First-principles data

Q: What does HSE06, on the structure from r2SCAN+rVV10 give for NbHfONS2 in P2_1?
A: The HSE06 electronic dielectric constant is 8.65.

Q: What does HSE06, on the structure from r2SCAN give for calcium metatantalate in P-3?
A: The HSE06 electronic dielectric constant is 3.74.

Task: estimate the HSE06, on the structure from PBE0 result for HfLu4O8 in Cmc2_1.
Answer: HSE06 electronic dielectric constant 3.35

Task: estimate the HSE06, on the structure from r2SCAN+rVV10 result for 2H-MoTe2 in P63/mmc.
Answer: HSE06 electronic dielectric constant 14.88
As measured, it has an electronic permittivity of 8.4 (2H, along c, from reflectance at 1.6 um, at liquid-nitrogen temperature).

Q: What does HSE06, on the structure from r2SCAN+rVV10 give for MoTeSe in Pnma?
A: The HSE06 electronic dielectric constant is 13.29.

Q: What does HSE06, on the structure from r2SCAN+rVV10 give for 1T-PtS2 in P-3m1?
A: The HSE06 electronic dielectric constant is 12.91.

Task: estimate the HSE06, on the structure from r2SCAN result for Gd3Au5O12 in P-1.
Answer: HSE06 electronic dielectric constant 5.47

Q: What does HSE06, on the structure from r2SCAN+rVV10 give for half-Heusler RuZrTe?
A: The HSE06 electronic dielectric constant is 14.39.

Q: What does HSE06, on the structure from r2SCAN+rVV10 give for beta-stannous sulfide?
A: The HSE06 electronic dielectric constant is 15.38.
In experiments on SnS (Pnma), the electronic permittivity is 19 (single crystal, along b, 300 K, oscillator fit to polarised far-infrared reflectivity).

Task: estimate the HSE06, on the structure from r2SCAN result for BAsO3 in P212121.
Answer: HSE06 electronic dielectric constant 2.77

Task: estimate the HSE06, on the structure from r2SCAN result for Sn7Ti6O26 in P-42_1m.
Answer: HSE06 electronic dielectric constant 4.71

Q: What does HSE06, on the structure from r2SCAN give for MgZnTiGeN4 in I-4?
A: The HSE06 electronic dielectric constant is 5.54.